Calculated properties

Within WC, ordered Mg₀.₂₅Zn₀.₇₅O (space group Cmmm, No. 65) is found to have a computed electronic band gap of 1.36 eV. As measured, Mg0.25Zn0.75O (alloy, P63mc) has a band gap of 3.83 eV (film, optical absorption).
BaMgAg2In2 (space group P-3m1) was studied in HISS, where its mean atomic volume equals 27.0 Å³ per atom.
LiBa₂ (space group I4/mcm, No. 140) (in the Ba₂Zn lattice) was studied in DFT-LDA, where its computed electronic band gap equals 0.00 eV.
Pt₂Ta (space group Cmcm, No. 63) (+3% [001]/[100] shear strain) was studied in optB86b-vdW, where its computed electronic band gap equals 0.00 eV.
wolframite-type MoNiO₄ (uniaxial [100] strain of +2.4%) was studied in HSE (remark: not the ground state; without LO-TO splitting), where its highest-frequency Γ mode without LO–TO splitting equals 889 cm⁻¹. Experimentally, unstrained MoNiO4 (P2/c) has a highest zone-centre phonon of 852 cm⁻¹ (polycrystal, 295 K, Raman spectroscopy).
NbTe (space group P-6m2) was studied in MS2, where its mean atomic volume equals 21.0 Å³ per atom.
CoIrMoW (space group Pmmm, No. 47) (under biaxial strain of +2.4% in the (001) plane) was studied in GGA-PBEsol, where its minimum optical phonon frequency ω_min at the Γ point (imaginary modes negative) equals 115.3 cm⁻¹.
ZnTe (space group P6₄22, No. 181) (uniaxially strained by +2.25% along [0001], zero transverse strain) was studied in WC, where its minimum optical phonon frequency ω_min at the Γ point (imaginary modes negative) equals 45.13 cm⁻¹.
SnB₂TiO₆ (space group R3̄, No. 148) (under biaxial strain of +1.6% in the (112̄0) plane) was studied in GGA-PBEsol, where its minimum optical phonon frequency ω_min at the Γ point (imaginary modes negative) equals -76.62 cm⁻¹, its direction-averaged optical dielectric constant equals 5.752 and its long-wavelength index of refraction (isotropic average) equals 2.398.
Within r²SCAN, RuB (space group P6₃/mmc, No. 194) is found to have an E_form of -0.18 eV/atom.
Within PET-MAD-S 1.6+D3(BJ) (machine-learned potential), In2Al2Te3S3 (space group Cm) is found to have an E_form of -0.68 eV/atom.
La₃K₃S₃TeSe₂ (space group Cm, No. 8) was studied in MS2 (remark: doubtful), where its conduction-band effective mass equals 0.69 m₀.